Computed values

Ti2Pt2GeSi (space group R3m), -0.8% biaxial strain in the (0001) plane by PBE → cell length a 4.168 Å, length of lattice vector c 20.73 Å, theoretical density 9.368 g cm⁻³, mean distance to the closest neighbouring atom 2.550 Å, shortest Si nearest-neighbour distance 2.543 Å, longest Si–X distance (X = first-shell neighbor) 2.546 Å
rhombohedral TaSiC2 (space group R3m) by PBEsol → density of states within about 0.2 eV of the Fermi energy 0.387 states/eV per atom, average Fermi velocity 3.724 10⁵ m/s
CdCl2-type NiCl2 (space group R-3m), -1% biaxial strain in the (0001) plane by TASK → max. atomic spin moment m_s 1.626 μ_B; vs experimental value: unstrained NiCl2 (R-3m): ordered moment = 2.11 μB (for Ni)
half-Heusler LiMgBi (space group F-43m) by HSE06 → calculated electronic band gap 1.09 eV; vs experimental value: band gap = 0.4 eV (antifluorite type)
anatase TiO2, [100], [001] shear strain component = +4.5% by PBE0 → calculated electronic band gap 4.37 eV; vs experimental value: unstrained TiO2 (anatase, I41/amd): band gap = 3.21 eV
cubic LiPdGa2 (space group Fm-3m) by SevenNet-l3i5 (machine-learned potential) → lowest zone-centre optic mode frequency (negative when imaginary) 110.4 cm-1
vacancy-ordered double perovskite Cs2SnCl6 (space group Fm-3m) by r2SCAN → theoretical density 3.444 g cm⁻³, mean distance to the closest neighbouring atom 2.733 Å, cell length a 10.48 Å, mean distance d_avg of the 12 nearest atoms from the Cs site 3.710 Å; vs experimental value: a = 10.355 Å (powder, diffraction)
trigonal TiAgAl2 (space group P3m1), in the unit cell of TiNiAl2 by PBE → density of states within about 0.2 eV of the Fermi energy 0.867 states/eV per atom, direction-averaged ω_p 3.817 eV, ab-plane unscreened plasma frequency 3.821 eV, mean ρ_0 × λ over crystal directions 10.81 10⁻¹⁶ Ω m², (ρλ)_ab 10.31 10⁻¹⁶ Ω m², ρ_0λ along c 11.96 10⁻¹⁶ Ω m²
monoclinic ordered Ge0.5SiSn0.5C (space group Cm), under uniaxial strain of +1% in the [010] direction by SCAN → density of states within about 0.2 eV of the Fermi energy 0.035 states/eV per atom
beta-quartz SiO2, (11-20) plane strained biaxially by -3.6% by PBE → conduction-band effective mass 0.53 m_e; vs experimental value: SiO2 (amorphous): electron mass = 0.5 m_e (film, tunnelling effective mass, thermally grown thin oxide, Fowler-Nordheim tunnelling)
cubic ordered Si0.375Ge0.625 (space group P-43m), (001) plane strained biaxially by -1% by Tersoff (force field) → cell volume per atom 21.3 Å^3/atom
rhombohedral NaTaO3 (space group R-3) by PBE → conduction-band effective mass 2.01 m_e
tetragonal YSc2InN4 (space group I-4m2), (001) plane strained biaxially by +1% by PBE → cell length a 4.726 Å, length of lattice vector c 9.273 Å, theoretical density 5.607 g cm⁻³, mean distance to the closest neighbouring atom 2.261 Å, shortest Y nearest-neighbour distance 2.365 Å, longest Y–X distance (X = first-shell neighbor) 2.399 Å
trigonal MoPtS4 (space group P-3m1), uniaxial ε_[0001] = +2%, ε_⊥ = 0 by PBE+D3(BJ) → mean distance to the closest neighbouring atom 2.420 Å, shortest Pt nearest-neighbour distance 2.395 Å, longest Pt–X distance (X = first-shell neighbor) 2.465 Å
ordered InSe0.5S0.5, 2D sheet by HSE06 → calculated electronic band gap 2.65 eV
rhombohedral RbLuAsI (space group R3m), under an applied pressure of 1 GPa by PBEsol → cell volume per atom 31.8 Å^3/atom
monoclinic ordered Hf0.125Zr0.875N (space group C2/m), -2.25% biaxial strain in (001), no Poisson relaxation by PBEsol → calculated electronic band gap 0.00 eV
tetragonal Y5Fe8Ni2 (space group I-4) by PBE → formation energy -0.14 eV/atom
orthorhombic ordered W0.5Mo0.5Se3 (space group Cmmm) by AM05 → density of states within about 0.4 eV of the Fermi energy 0.788 states/eV per atom
HfNb3O8 (space group Immm), -1.6% biaxial strain in the (001) plane by r2SCAN → cell length a 5.959 Å, length of lattice vector b 6.706 Å, length of lattice vector c 7.011 Å, theoretical density 6.937 g cm⁻³, mean distance to the closest neighbouring atom 2.001 Å, shortest Nb nearest-neighbour distance 1.960 Å
Au2SO4, sheet by PBE → electron affinity χ 4.21 eV
cubic Pb3SiO (space group Pm-3m) by PBE → formation energy -0.03 eV/atom
tetragonal KAu2BN2 (space group I4/mmm) by PBEsol → density of states within about 0.2 eV of the Fermi energy 0.352 states/eV per atom
tetragonal CsBrF (space group I4/mmm), (001) plane strained biaxially by +0.75% by PBEsol → cell volume per atom 30.3 Å^3/atom
η-carbide Mo3Ni3C by PBE → cell volume per atom 12.0 Å^3/atom
orthorhombic HfMoO5 (space group Pmn21), under uniaxial strain of -1.2% in the [010] direction by PBE → longest Mo–X distance (X = first-shell neighbor) 1.761 Å, ⟨ε_⊥⟩ 0.230 %
rhombohedral ZnCl2 (space group R-3m) by r²SCAN+rVV10 → cell volume per atom 21.0 Å^3/atom; vs experimental value: ZnCl2 (P21/c): volume = 25.33 Å³/atom (diffraction)
tetragonal CuBiOTe (space group P4/nmm), under uniaxial strain of +3% in the [001] direction by PET-OMAD-S (machine-learned potential) → strain energy 3.664 meV atom⁻¹, axial stress under uniaxial loading (tensile positive) 2.209 GPa
cubic Rb2AgTiF6 (space group Fm-3m) by PBE → cell volume per atom 17.6 Å^3/atom
B20 CoSi by GFN1-xTB (tight binding) → K_0 195 GPa; vs experimental value: bulk modulus = 207 GPa
orthorhombic CrTi2HfN4 (space group Pmmm), (001) plane strained biaxially by +1% by PBE → total magnetic moment per atom 0.22 Bohr magnetons per atom
rhombohedral BAlNP (space group R3m), +2% biaxial strain in (0001), no Poisson relaxation by PBEsol → strain energy 12.15 meV atom⁻¹, average in-plane stress (tensile positive) 8.287 GPa